* Al2 As3 Ga2 Sb1 (space group Fmm2), under 1 GPa pressure: PBEsol longest distance from Al to its first shell of neighbours 2.615 Å, change in volume -1.458 %
* Ca2CuFeO4 (space group P4/mmm), +3.6% biaxial strain in the (001) plane: SevenNet-l3i5 (machine-learned potential) energy relative to the unstrained cell 36.44 meV/atom, mean in-plane stress, positive in tension 12.58 GPa
* Se4 Sn1 Ta1, sheet: r²SCAN calculated band gap 0.00 eV
* TaMoC2 (space group R-3m), +1.2% biaxial strain in the (10-10) plane: PBEsol lattice constant c 15.33 Å, density 11.66 g/cm³, mean distance to the nearest neighbour 2.195 Å, shortest distance from Ta to its first shell of neighbours 2.196 Å, longest distance from Ta to its first shell of neighbours 2.211 Å, strain normal to the (10-10) plane -0.839 %
* SrCaTe2 (space group P4/mmm): HSE06@PBE calculated smallest direct gap 2.498 eV
* C1 N1 Nb2 (space group Imma), +1% [100] uniaxial strain, lateral dimensions fixed: PBE energy relative to the unstrained cell 1.864 meV/atom, uniaxial stress, positive in tension 5.225 GPa
* Bi1 Br1 S1, sheet: LDA mean distance to the nearest neighbour 2.807 Å, height between the outermost atoms 6.390 Å, lattice constant a 4.043 Å, lattice constant b 5.491 Å, mean distance from the Bi site to its 6 nearest neighbours 2.807 Å
* PtCuSn2 (space group P-3m1): PBE lattice constant a 4.195 Å, lattice constant c 5.296 Å, density 10.21 g/cm³, mean distance to the nearest neighbour 2.704 Å
* Hg4SSe2Te (space group Pm): PBE density 7.420 g/cm³, mean distance to the nearest neighbour 2.673 Å, lattice constant a 7.299 Å, lattice constant b 4.451 Å, lattice constant c 7.715 Å, β of the conventional cell 90.00 °
* CuAl3 (space group C2/m): PBE density of states within about 0.2 eV of the Fermi level 0.346 states/eV per atom
* Ba2 O6 Ti1 Zr1 (space group Fm-3m): rigid-ion Morse (force field) bulk modulus 170 GPa
* N5 Sc3 Y2 (space group I4/mmm): PW91 volume 12.9 Å³/atom
* Eu1 Pd1 Zn1 (space group Pnma): PBE+U net magnetic moment 2.40 μB/atom
* MnP-type NiSi (space group Pnma), (001) plane strained biaxially by +2%: PET-OMat-S (machine-learned potential) volume 12.3 Å³/atom; vs expt.: unstrained NiSi (Pnma): volume 12.09 Å³/atom (diffraction)
* Al1 In1 Sb2 (space group P3m1): PET-OMAD-S (machine-learned potential) lowest optical phonon at the zone centre (negative if imaginary) 39.75 cm⁻¹
* B2 RuAl (space group Pm-3m): PBEsol volume 13.2 Å³/atom; vs expt.: volume 13.39 Å³/atom (diffraction)
* WGeSi (space group Cm), -1.5% uniaxial strain along [010]: PBEsol volume 14.1 Å³/atom
* brookite TiO<sub>2</sub>: r²SCAN calculated band gap 2.73 eV; vs expt.: band gap 3.0 eV (brookite)
* Hf1 O4 Zr1 (space group Cmmm), (001) plane strained biaxially by -1%: PBE calculated band gap 3.77 eV
* Cd2 Mg1 O4 Zn1 (space group Pm), +1% [001] uniaxial strain: PBEsol lattice constant a 5.234 Å, lattice constant b 3.400 Å, lattice constant c 6.192 Å, density 5.704 g/cm³, mean distance to the nearest neighbour 2.026 Å, shortest distance from Mg to its first shell of neighbours 1.962 Å
* MnTiO3 (space group R3c), at 8 GPa: PBEsol volume 10.0 Å³/atom; vs expt.: MnTiO3 (R-3) at ambient pressure: volume 10.89 Å³/atom (diffraction)
* sigma-Ni<sub>2</sub>P<sub>2</sub>O<sub>7</sub>, (001) plane strained biaxially by +1%: PET-OMat-S (machine-learned potential) (remark: not the ground state) volume 10.8 Å³/atom; vs expt.: unstrained Ni2P2O7 (P21/c): volume 10.42 Å³/atom (diffraction)
* Ga1 N5 Sc4 (space group R-3m), same cell size and shape as Sc<sub>4</sub>InN<sub>5</sub>: r²SCAN hole mass (harmonic mean over directions) 0.668 m_e
* Al1 Cu2 O4 Sc1 (space group P-3m1): SevenNet-l3i5 (machine-learned potential) formation energy -2.16 eV/atom
* Hf2 N5 Nb2 Zr1 (space group I4mm): PET-MAD-S 1.6 (machine-learned potential) bulk modulus 235 GPa
* PbCdS2 (space group R-3m): PBEsol volume 22.6 Å³/atom
* Al1 Ga1 Sb2 (space group R3m): PBEsol lowest optical phonon at the zone centre (negative if imaginary) 43.76 cm⁻¹
* Al2 In1 N4 Sc1 (space group I-4), (001) plane strained biaxially by -3%: PBEsol static dielectric constant 10.5
* Sn1 Te4 Zr1 (space group Cmmm): r²SCAN density 5.755 g/cm³, mean distance to the nearest neighbour 2.893 Å, lattice constant a 9.684 Å, lattice constant b 9.903 Å, lattice constant c 4.335 Å, mean distance from the Te site to its 3 nearest neighbours 2.923 Å
* alpha-cristobalite-like CO2 (space group P41212): SevenNet-l3i5+D3(BJ) (machine-learned potential) volume 7.8 Å³/atom; vs expt.: CO2 (Pa-3): volume 14.82 Å³/atom (150 K, diffraction)
* rocksalt TiN, -2% [001] uniaxial strain: GFN1-xTB (tight binding) lowest optical phonon at the zone centre (negative if imaginary) 265.6 cm⁻¹
* N2 O1 Zr2 (space group P1): PBE volume 13.0 Å³/atom